Simulation summary

formula  space group  system  method  remark  result  observed
zinc-blende GaAs  -  +3% biaxial strain in the (001) plane, other dimensions held  GFN1-xTB (tight binding)  -  strain energy 15.77 meV atom⁻¹; average in-plane stress (tensile positive) 3.267 GPa  -
Sr3Nb2TiO9  P-3m1  +0.75% uniaxial strain along [0001]  DFT (PBEsol)  -  volume per atom 12.6 Å3/atom  -
H4CoO2BrCl  Cm  spins alternating (110) planes  DFT (PBE)  -  crystal density 2.758 g/cm3; mean distance to the closest neighbouring atom 1.395 Å  -
Cd2SnGeO6  R3  -0.5% biaxial strain in the (0001) plane  PET-MAD-S 1.6 (machine-learned potential)  -  volume per atom 11.2 Å3/atom  -
PbGe  F-43m  -  SevenNet-l3i5 (machine-learned potential)  -  longitudinal sound speed in the polycrystalline material 2.318 km/s; vt (polycrystal) 0.697 km/s; θD^el 73.30 K  -
ordered Ta0.5Nb0.5Al3  P4/mmm  -  DFT (PBEsol)  -  enthalpy of formation -0.38 eV atom⁻¹  -
VMoSi  P-62m  at 3 GPa  vdW-DF-cx  -  volume per atom 13.8 Å3/atom  -
Pb2TiSnO6  P4mm  +2% biaxial strain in the (001) plane  HSEsol  -  computed smallest direct gap 3.024 eV  -
PbSi3CGe3  R3m  at 1.5 GPa  DFT (PBE)  -  volume per atom 20.2 Å3/atom  -
Sr6N2BiSb  Fm-3m  -  HSE06@PBE  -  computed smallest direct gap 1.189 eV  -
Cd5S2Se2Te  I-4m2  -  PBE+D3(BJ)  -  computed smallest direct gap 0.478 eV  -
CoNi2Cu2  R3m  -0.75% biaxial strain in the (0001) plane  MACE-MPA-0 (machine-learned potential)  -  volume per atom 11.2 Å3/atom  -
Sr2MoCrO6  P4/mmm  +2% biaxial strain in the (001) plane  DFT-LDA  not the ground state  out-of-plane strain ε⊥ for the (001) orientation -1.245 %  -
CdSnSi2O7  C2  -  SevenNet-0 (machine-learned potential)  -  bulk elastic modulus 143 GPa  -
ScBi2FeO6  R3  +2.25% biaxial strain in the (0001) plane, other dimensions held  PET-OMat-S (machine-learned potential)  not the ground state  strain energy 12.04 meV atom⁻¹; average in-plane stress (tensile positive) 5.856 GPa  -
ordered GeS0.25Se0.75  Pm  -2.4% biaxial strain in the (001) plane  rev-vdW-DF2  doubtful: the gap is so narrow that the bands may be inverted  me* 0.21 m0  -
Ga6AlP2As5  R3m  -1% uniaxial strain along [0001]  DFT-LDA  -  me* 0.06 m0  -
W3VS7Se  P3m1  +2.4% biaxial strain in the (0001) plane, other dimensions held  DFT-LDA  -  density of electronic states g(E) within roughly 0.4 eV on either side of the Fermi level 0.193 states/eV per atom; spin polarization near EF -17.08 %; largest single-site spin moment (m_max) 0.600 Bohr magnetons  -
NaBiH6  R-3  -  DFT (PBE)  doubtful  density of electronic states g(E) within roughly 0.2 eV on either side of the Fermi level 0.063 states/eV per atom  -
B20 RuSi  -  -  DFT (PBEsol)  -  computed energy gap 0.23 eV  band gap 0.26 eV (electrical transport)
demicheleite-(I) (BiSI)  Pnma  -  rev-vdW-DF2  -  volume per atom 30.7 Å3/atom  volume 29.62 Å³/atom (diffraction)
ordered Sn0.5Ge0.5  P6_3mc  -1.2% uniaxial strain along [0001]  MACE-MPA-0 (machine-learned potential)  -  volume per atom 28.5 Å3/atom  -
lonsdaleite-type Sn  -  -  DFT (PBEsol)  -  crystal density 5.649 g/cm3; mean distance to the closest neighbouring atom 2.827 Å; a-axis lattice constant 4.613 Å; c lattice constant 7.574 Å; ⟨dNN⟩ (Sn site, 4-fold coordination) 2.830 Å  Sn (white, tetragonal, I41/amd): density 7.31 g/cm³ (298 K)
Hf4Sn2CN  P-3m1  on the lattice of Ti4Sn2CN  WC  -  density of electronic states g(E) within roughly 0.2 eV on either side of the Fermi level 0.288 states/eV per atom  -